Lu2SiSe (space group P4/mmm); PBEsol; elastic constant C13 18.38 GPa; elastic constant C33 217.9 GPa; elastic constant C44 37.18 GPa; Drude plasma energy (mean over directions) 3.287 eV; Drude plasma energy (in the basal plane) 3.230 eV; Drude plasma energy (along c) 3.398 eV
wurtzite ZnSe (space group P63mc), +1% uniaxial strain along [11-20], other dimensions held; PBEsol; lowest optical phonon at the zone centre (negative if imaginary) 55.71 cm⁻¹
Sc2VPd3 (space group P2/m); PBEsol+SOC; density of states within about 0.4 eV of the Fermi level 0.908 states/eV per atom; largest spin moment on one atom 2.179 μB; largest orbital moment on one atom, in size 0.016 μB
lead hafnate (space group C2/m); HISS; calculated band gap 3.6 eV; vs expt.: PbHfO3 (perovskite, Pbam): band gap 3.4 eV (optical measurement)
defect chalcopyrite cadmium aluminum selenide; LDA (remark: doubtful: it includes the strain energy of another functional's geometry); formation energy -0.8 eV/atom
SnNi4Zr (space group F-43m), cell parameters taken from ZrNi4Zn; HSE06; density of states within about 0.2 eV of the Fermi level 0.683 states/eV per atom
NaZnCl3 (space group Cmc21); r²SCAN+D3(BJ); volume 24 Å³/atom
CrAu4 (space group I4/m); OFR2 (remark: not the ground state); density of states within about 0.2 eV of the Fermi level 0.458 states/eV per atom; spin polarisation near the Fermi level 26.98 %; largest spin moment on one atom 3.706 μB; vs expt.: ordered moment 3.2 μB (Au4X structure, for Cr, literature magnetic measurement)
Zn2Mg3Au (space group Amm2); LDA; lowest optical phonon at the zone centre (negative if imaginary) 89.28 cm⁻¹
Hg2Cd3S4Se (space group R3m); Stillinger-Weber (force field); lowest optical phonon at the zone centre (negative if imaginary) 38.86 cm⁻¹
YV2Ge2 (space group I4/mmm); PBEsol; volume 17 Å³/atom
Sr2SnO2SeS (space group Cm); r2SCAN; lowest optical phonon at the zone centre (negative if imaginary) 82.32 cm⁻¹; mean electronic relative permittivity 4.962; long-wavelength refractive index (mean over directions) 2.227